Calculated properties

DFT-HSE06 predicts that Mg2NF (I41/amd) has a volume of 11 Å³/atom. As measured, Mg2NF (I41/amd) has a volume of 11.00 Å³/atom (diffraction). r²SCAN+rVV10 gives Rb7Au3W2O8 (P-42m, no. 111) a volume of 28 Å³/atom. DFT-HSE06 predicts that KSnSb (P63mc) has a volume of 37 Å³/atom. Experiment gives it a volume of 35.89 Å³/atom (diffraction). r²SCAN+rVV10 predicts that KAu2Cd3Sb (P4/nmm) has a volume of 24 Å³/atom. DFT-r2SCAN predicts that TlBiMo2O8 (Ima2, no. 46) has a volume of 17 Å³/atom. r²SCAN+rVV10 gives (BF3)2(PF3) (P3m1, no. 156) a volume of 17 Å³/atom. DFT-r2SCAN predicts that KF (Pm-3m, no. 221) has a volume of 16 Å³/atom. In the lab, KF (Fm-3m) shows a volume of 19.11 Å³/atom (diffraction). DFT-r2SCAN predicts that LiPdH (P4/mmm) has a volume of 10 Å³/atom.